DFT results

hexagonal SrCuGe [#194] (-0.8% (11-20) biaxial strain) was studied in HSE06, where its density of states within about 0.2 eV of the Fermi energy equals 0.486 states/eV per atom, its E(ε) − E(0) equals 0.654 meV atom⁻¹ and its mean in-plane normal stress in the tension-positive convention equals -0.636 GPa.
monoclinic CsK3Au2Sb2 [#6] was studied in r2SCAN50, where its computed minimum direct energy gap equals 3.318 eV.
orthorhombic Mn4GaAl [#65] was studied in vdW-DF3-opt2, where its computed VBM–CBM gap equals 0.0 eV.
tetragonal CsKIn2Pb2 [#99] (sheared by +2.25% between the [100] and [001] axes) was studied in PBEsol, where its E(ε) − E(0) equals 0.322 meV atom⁻¹ and its τ_shear equals 0.123 GPa.
Within PET-OMAD-S (machine-learned potential), cubic calcium dichloride [#225] is found to have an atomic volume of 24 A^3/atom. Experiment gives CaCl2 (Pnnm) a volume of 28.09 Å³/atom (diffraction).
Within r²SCAN, tetragonal Ti6FeRuRh4 [#139] is found to have a formation enthalpy of -0.7 eV per atom.
orthorhombic Mn3FeRu2Ni3Ga3 [#44] was studied in PET-OMat-S (machine-learned potential), where its isotropic shear modulus μ (Hill approximation) equals 75.83 GPa, its VRH-averaged elastic modulus E equals 199.9 GPa, its highest zone-center phonon frequency of the computed cell equals 268.4 cm-1, its ΔE_mix vs. F-43m MnRuNiGa and F-43m MnFeNiGa equals -5.248 meV atom⁻¹, its isotropic Poisson ratio (VRH) equals 0.318 and its polycrystalline longitudinal sound velocity equals 5.663 km s⁻¹.
tetragonal Sn4S5 [#87] was studied in MACE-MPA-0 (machine-learned potential), where its formation enthalpy equals -0.4 eV per atom.
Within r2SCAN+D3(BJ)-ATM, trigonal MgZn5S3Se3 [#156] ((0001)-plane biaxial strain: +2.4%, cell clamped out of plane) is found to have a relative permittivity ε_r (electronic contribution, averaged over directions) of 5.528, a static refractive index n(0) averaged over directions of 2.351 and an optical birefringence (extraordinary minus ordinary) of -0.034.
Within BEEF-vdW, trigonal SnPbSi2Te6 [#149] is found to have a density of states within about 0.4 eV of the Fermi energy of 0.403 states/eV per atom.
trigonal Cd2Mg2STe3 [#156] was studied in PBEsol, where its formation enthalpy equals -0.7 eV per atom.
Within HSE06, Hf2NbC3 [P-3m1] (-0.8% uniaxial strain along [0001]) (remark: without LO-TO splitting) is found to have a highest-frequency Γ mode without LO–TO splitting of 675 cm-1.
Within PBEsol, tetragonal Mn2FeSi [#123] is found to have a computed VBM–CBM gap of 0.0 eV.
Within PET-OMat-S+D3(BJ) (machine-learned potential), rock-salt CaO [Fm-3m] (+1.5% uniaxial strain along [110]) (remark: without LO-TO splitting) is found to have a highest-frequency Γ mode without LO–TO splitting of 285 cm-1. When unstrained CaO (Fm-3m) is measured, the highest zone-centre phonon is 295 cm⁻¹ (infrared dielectric response).
Within r²SCAN, trigonal RbLaPbF6 [#143] is found to have a lowest zone-centre optic mode frequency (negative when imaginary) of 29.10 cm-1, a relative permittivity ε_r (electronic contribution, averaged over directions) of 2.758, a static refractive index n(0) averaged over directions of 1.661 and an optical birefringence (extraordinary minus ordinary) of 0.027.
Within PBEsol, hexagonal BaZnOSe [#186] is found to have a directionally averaged hole effective mass (harmonic mean) of 0.399 m0, an isotropic shear modulus μ (Hill approximation) of 25.00 GPa, a VRH-averaged elastic modulus E of 65.30 GPa, an elastic stiffness coefficient c11 of 96.19 GPa and an elastic stiffness coefficient c12 of 50.22 GPa.
Within vdW-DF3-opt1, tetragonal VTa2 [#139] is found to have an atomic volume of 16 A^3/atom.
Within MACE-MPA-0 (machine-learned potential), cubic CuZn3Te4 [#215] (+1% (110) biaxial strain) (remark: without LO-TO splitting) is found to have a highest-frequency Γ mode without LO–TO splitting of 162 cm-1.
hexagonal tungsten silicide (uniaxially strained by +0.5% along [1-100]) was studied in HSE06, where its computed VBM–CBM gap equals 0.4 eV. Experiment gives WSi2 (hexagonal, P6222) a band gap of 0.4 eV (film, thermal gap from intrinsic region above 800 K, metastable phase, sheet resistivity vs temperature).
Within PET-OMAD-S+D3(BJ) (machine-learned potential), trigonal ScAlWO6 [#149] is found to have an atomic volume of 11 A^3/atom.
Li3Cl2At [Imm2] was studied in r²SCAN, where its atomic volume equals 25 A^3/atom.
Within HSE06, hexagonal InGaScP3 [#186] (remark: doubtful: it includes the strain energy of another functional's geometry) is found to have a formation enthalpy of -0.6 eV per atom.
tetragonal In2BP3 [#119] (-1.5% (001) biaxial strain) was studied in PET-MAD-S 1.6 (machine-learned potential), where its atomic volume equals 20 A^3/atom.
hexagonal copper(II) sulphide [#186] (+2.4% (0001) biaxial strain) was studied in r²SCAN (remark: without LO-TO splitting), where its highest-frequency Γ mode without LO–TO splitting equals 323 cm-1. Experiment gives CuS (P63/mmc) a highest zone-centre phonon of 475 cm⁻¹ (film, Raman spectroscopy).